1. D0a TaNi3: r²SCAN+SOC density of states within about 0.2 eV of the Fermi level 0.588 states/eV per atom
2. cadmium(II) oxide in No. 225, (001) in-plane biaxial strain of -2%: GGA-PBEsol density of states within about 0.2 eV of the Fermi level 0.129 states/eV per atom, energy relative to the unstrained cell 7.392 meV/atom, mean in-plane stress, positive in tension -4.846 GPa
3. Pb2VO4 in No. 139, at the lattice parameters of Ba2VO4: PBEsol+SOC density of states within about 0.2 eV of the Fermi level 0.445 states/eV per atom, largest spin moment on one atom 0.839 μB, largest orbital moment on one atom, in size 0.005 μB
4. WTaMoRu5 in Cm: DFT-LDA density of states within about 0.2 eV of the Fermi level 0.895 states/eV per atom
5. Mo2RuCo5 in Amm2: r2SCAN meta-GGA (remark: doubtful: a missing or small moment may come from starting with too little spin, or none) density of states within about 0.2 eV of the Fermi level 0.884 states/eV per atom
6. Bi3Se4 in No. 166, (0001) in-plane biaxial strain of -1%: TPSS density of states within about 0.2 eV of the Fermi level 0.375 states/eV per atom
7. Pt2CoNiAl4 in No. 99: r2SCAN meta-GGA density of states within about 0.2 eV of the Fermi level 0.469 states/eV per atom
8. Hf6NO in No. 148, pressurized to 1.5 GPa: r2SCAN meta-GGA density of states within about 0.2 eV of the Fermi level 0.408 states/eV per atom
9. ScPdSn2 in P4/nmm: optPBE-vdW density of states within about 0.2 eV of the Fermi level 0.558 states/eV per atom
10. Nb3Ir in Pm-3n, -0.5% uniaxial strain along [111]: GGA-PBEsol density of states within about 0.2 eV of the Fermi level 0.676 states/eV per atom, energy relative to the unstrained cell 0.328 meV/atom, uniaxial stress, positive in tension -1.148 GPa
11. La4PtSe3 in No. 65, under uniaxial strain of -1% in the [010] direction: v2-sregTM density of states within about 0.2 eV of the Fermi level 0.708 states/eV per atom
12. HfNb2MoAs4 in No. 25: DFT-LDA (remark: doubtful: the average over energy may be far from the value at the Fermi level itself, and can even change the other way) density of states within about 0.2 eV of the Fermi level 0.317 states/eV per atom
13. cubic niobium(IV) carbide: HISS density of states within about 0.2 eV of the Fermi level 0.276 states/eV per atom, mean Fermi velocity 10.75 10⁵ m/s, shear modulus (Hill average) 248.5 GPa, Young's modulus (Hill average) 602.5 GPa, elastic constant C11 759.8 GPa, elastic constant C12 143.6 GPa [lab value: shear modulus 198 GPa (room-temperature experiment of Brown et al. 1966), Young's modulus 580 GPa, C11 620 GPa (rock salt, single crystal), C12 200 GPa (rock salt, single crystal)]
14. ferrous oxide in No. 194: AM05 density of states within about 0.2 eV of the Fermi level 0.508 states/eV per atom, mean Fermi velocity 2.249 10⁵ m/s, spin polarisation near the Fermi level -96.59 %, largest spin moment on one atom 3.322 μB [lab value: FeO (Fm-3m): ordered moment 4.03 μB (for Fe, for the composition Fe₀.₉₉O, at 8 K, by neutron diffraction, on a powder)]
15. ordered Hf1.5Ti0.5N in No. 38, (001) in-plane biaxial strain of +0.5%: OFR2 density of states within about 0.2 eV of the Fermi level 0.442 states/eV per atom
16. cubic YSn3: DFT-LDA density of states within about 0.2 eV of the Fermi level 0.555 states/eV per atom, mean Fermi velocity 7.334 10⁵ m/s
17. InTe2 in No. 194: MS-B86bl density of states within about 0.2 eV of the Fermi level 0.631 states/eV per atom
18. Ni2Co5Cu in No. 65: r2SCAN meta-GGA density of states within about 0.2 eV of the Fermi level 0.855 states/eV per atom, spin polarisation near the Fermi level -70.03 %, largest spin moment on one atom 1.974 μB, orbital moment of the most magnetic element 0.081 μB
19. Co2Pt4Ni3 in No. 12: r2SCAN meta-GGA density of states within about 0.2 eV of the Fermi level 0.767 states/eV per atom, spin polarisation near the Fermi level -60.19 %, largest spin moment on one atom 2.110 μB
20. V8Cr in No. 139: PBEsol+SOC density of states within about 0.2 eV of the Fermi level 1.585 states/eV per atom
21. La3YIn4 in No. 123: OFR2 density of states within about 0.2 eV of the Fermi level 0.536 states/eV per atom
22. Pb2HfNbSe6 in No. 123: revTPSS density of states within about 0.2 eV of the Fermi level 0.419 states/eV per atom
23. V6CrGe in No. 200: SCAN density of states within about 0.2 eV of the Fermi level 0.758 states/eV per atom
24. Sb2RuFeO6 in No. 8, -4.5% strain along [100], no Poisson relaxation: r2SCAN meta-GGA density of states within about 0.2 eV of the Fermi level 0.273 states/eV per atom, spin polarisation near the Fermi level -99.44 %, largest spin moment on one atom 4.050 μB, energy relative to the unstrained cell 13.45 meV/atom, uniaxial stress, positive in tension -7.086 GPa
25. ZrPd5Ga in No. 123, under uniaxial strain of +2% in the [001] direction: HSE06 hybrid DFT density of states within about 0.2 eV of the Fermi level 0.143 states/eV per atom, energy relative to the unstrained cell 2.918 meV/atom, uniaxial stress, positive in tension 2.811 GPa
26. ZrNi2Cd3 in No. 191, at the lattice parameters of ZrNi2Zn3: r2SCAN meta-GGA density of states within about 0.2 eV of the Fermi level 0.622 states/eV per atom, largest spin moment on one atom 0.000 μB
27. RuCo2NiAl4 in No. 123, (100) in-plane biaxial strain of -1.2%: r2SCAN meta-GGA density of states within about 0.2 eV of the Fermi level 0.300 states/eV per atom, spin polarisation near the Fermi level 19.06 %, largest spin moment on one atom 0.599 μB
28. TiCo2Al2 in No. 160, under uniaxial strain of -3% in the [0001] direction: MS0 density of states within about 0.2 eV of the Fermi level 0.784 states/eV per atom, spin polarisation near the Fermi level -19.73 %, largest spin moment on one atom 1.416 μB
29. XeF2 in Fm-3m: rVV10 (remark: doubtful: a missing or small moment may come from starting with too little spin, or none) density of states within about 0.2 eV of the Fermi level 2.220 states/eV per atom, mean Fermi velocity 1.564 10⁵ m/s, energy relative to the I4/mmm structure 667.5 meV/atom
30. ScMnPb in No. 129, at the lattice parameters of ScMnGe: DFT-LDA density of states within about 0.2 eV of the Fermi level 0.708 states/eV per atom, spin polarisation near the Fermi level -20.24 %, largest spin moment on one atom 1.951 μB, magnetocrystalline anisotropy (positive for an easy axis) 0.596 meV/atom, magnetocrystalline anisotropy per volume (positive for an easy axis) 6.169 MJ/m³, orbital moment of the most magnetic element 0.033 μB
31. Nb8Re in No. 139, pressurized to 8 GPa: GAM density of states within about 0.2 eV of the Fermi level 1.117 states/eV per atom
32. LaZnGe in No. 194, at the lattice parameters of CaZnGe: optB88-vdW density of states within about 0.2 eV of the Fermi level 0.875 states/eV per atom